[DFT-PBE] PtInAl (110) [F-43m, cubic], thickness t = 11.0 Å (remark: doubtful): D(E) averaged from about 0.2 eV below to about 0.2 eV above E_F = 0.434 states/eV per atom
[DFT-PBE] NbWMo2 [Cmm2, orthorhombic]: a = 3.192 angstrom, unit-cell parameter b = 4.529 angstrom, unit cell dimension c = 9.063 angstrom, ρ_calc = 11.88 g cm⁻³, average nearest-neighbor distance = 2.734 angstrom, minimum nearest-neighbour distance = 2.718 angstrom
[DFT-PBEsol] Ga8Se7S, neutral Ga-on-Se antisite (site 3 of 3) in a sheet, 32-atom cell (remark: doubtful): E_vac − E_F = 5.09 eV
[DFT-PBEsol] TiRu2Cu [P4/mmm], (110) surface, 6.5 Å film: D(E) averaged from about 0.2 eV below to about 0.2 eV above E_F = 1.155 states/eV per atom
[PBE+D3(BJ)] AgP2VSe6 [C2, monoclinic], two-dimensional crystal, 2-layer-thick film: average nearest-neighbor distance = 2.302 angstrom, height difference Δz between the highest and lowest atoms = 10.11 angstrom, average interlayer spacing = 6.567 angstrom
[DFT-PBEsol] rutile-type RuO2 (001), thickness t = 6.2 Å: E_vac − E_F = 4.62 eV; vs observed: RuO2 (tetragonal, P42/mnm): work function = 5.2 eV
[DFT-PBEsol] LaAsTe (010) [Pnma, orthorhombic], thickness t = 4.1 Å: γ_surf = 0.81 J/m2
[PET-MAD-S 1.6 (machine-learned potential)] GeBiTe2 (110) [P2/m, monoclinic], thickness t = 9.2 Å: γ_surf = 0.15 J/m2
[DFT-PBEsol] Bi6Sb2SeS11, two-dimensional crystal: average nearest-neighbor distance = 2.710 angstrom, height difference Δz between the highest and lowest atoms = 6.706 angstrom, a = 7.922 angstrom, unit-cell parameter b = 13.77 angstrom, average nearest-neighbor distance around Se (CN = 3) = 2.961 angstrom, average nearest-neighbor distance around S (CN = 3) = 2.761 angstrom
[DFT (LDA)] ZrMoS4 [Pmma, orthorhombic], neutral S_Mo, 24-atom supercell, referenced to the pure elements: defect formation energy = 3.60 eV
[PBE+U] CdZnO2 [Pmn21], Cu substituting for Zn, 1 in 8: total magnetization of the cell = 1 μ_B, max. atomic spin moment m_s = 0.731 μ_B
[DFT-PBEsol] L12 Fe3Ge: D(E) averaged from about 0.4 eV below to about 0.4 eV above E_F = 0.875 states/eV per atom, near-E_F spin polarization = -48.15 %, max. atomic spin moment m_s = 2.107 μ_B; vs observed: ordered moment = 2.2 μB (for Fe, by magnetisation measurements)
[PET-OMat-S (machine-learned potential)] TaTiRu2 (110) [P4/mmm, tetragonal], thickness t = 6.6 Å: γ_surf = 2.28 J/m2
[DFT-PBEsol] TaNbWP3 [P3m1, trigonal], neutral P_W, 24-atom supercell: D(E) averaged from about 0.4 eV below to about 0.4 eV above E_F = 0.322 states/eV per atom
[DFT (LDA)] MgCdZn2O4 [Amm2, orthorhombic]: cell volume per atom = 13.0 Å³ per atom
[DFT-PBEsol] HfTiN2 [P-3m1, trigonal]: a = 3.040 angstrom, unit cell dimension c = 5.379 angstrom, ρ_calc = 9.810 g cm⁻³, average nearest-neighbor distance = 2.191 angstrom, minimum nearest-neighbour distance = 2.169 angstrom
[DFT-r2SCAN] Cd2HgSTe2 [Imm2], (010) surface, 8.9 Å film: VBM depth below vacuum = 5.51 eV
[DFT-PBE] Ge2SiC [P3m1], (11-20) surface, 8.7 Å film (remark: doubtful: it includes the strain energy of another functional's geometry): γ_surf = 0.22 J/m2
[HSE06+D3(BJ)] PbZnO2 (010) [P2_1/m, monoclinic], thickness t = 5.5 Å: theoretical band gap = 3.65 eV
[PET-OMat-S (machine-learned potential)] Ni2GeSi [Pmc2_1, orthorhombic]: bulk modulus B_0 = 148 GPa
[AM05] Cd2SnSiO6 [R3, rhombohedral]: ΔH_mix relative to CdSnO3 (R32) and CdSiO3 (R32) = -16.63 meV atom⁻¹
[SCAN] HfSn3O8 [Pmmm, orthorhombic], neutral V_O (site 2 of 4), 24-atom supercell: theoretical largest E_g near the Fermi energy = 1.195 eV, theoretical ε(lowest unoccupied) − ε(highest occupied) = 1.195 eV
[DFT-PBEsol] MgCd4Se3Te2 [R3m, rhombohedral] (remark: without LO-TO splitting): highest-frequency Γ mode without LO–TO splitting = 260 1/cm
[PW91] InGaP2 [Cm], Hf substituting for In (site 1 of 2), 11.1% Hf (remark: doubtful: the moment doesn't fit the electron count, so bands are partly filled on this k-mesh): total magnetization of the cell = 0.751 μ_B, max. atomic spin moment m_s = 0.260 μ_B
[DFT-PBE] C15 LuFe2 [Fd-3m], Sc substituting for Lu, 12.5% Sc: a = 7.115 angstrom, average distance from the dopant site to its 16 nearest neighbors = 2.967 angstrom, volumetric strain based on volume per atom = -0.933 %
[r2SCAN+D4] Ga2Al2Sb3As (11-20) [R3m, rhombohedral], thickness t = 4.3 Å (remark: doubtful: it includes the strain energy of another functional's geometry): γ_surf = 0.56 J/m2
[r2SCAN+rVV10] GeSb2Te4 [R3m, rhombohedral]: cell volume per atom = 31.2 Å³ per atom
[RPBE] Ga2AlSbAs2 [Imm2], (100) surface, 8.3 Å film: theoretical band gap = 0.82 eV
[DFT (LDA)] SiSe2 [Fdd2, orthorhombic]: formation energy from the elements = -0.38 eV per atom; vs observed: SiSe2 (phase not stated): formation enthalpy = -177.6 kJ/mol (single crystal, 298.15 K, fluorine combustion calorimetry)
[DFT-PBE] PtInGa [F-43m, cubic] (remark: doubtful: it includes the strain energy of another functional's geometry): formation energy from the elements = -0.47 eV per atom
[optB86b-vdW] 3R-MoSSe [R3m, rhombohedral], two-dimensional crystal, 1L (remark: doubtful): electron affinity = 3.75 eV
[DFT-PBEsol] YSc2N3 [P-3m1, trigonal], C_N (next to 3 Sc and 3 Y), on 1 of 12 sublattice sites (remark: doubtful): D(E) averaged from about 0.4 eV below to about 0.4 eV above E_F = 0.170 states/eV per atom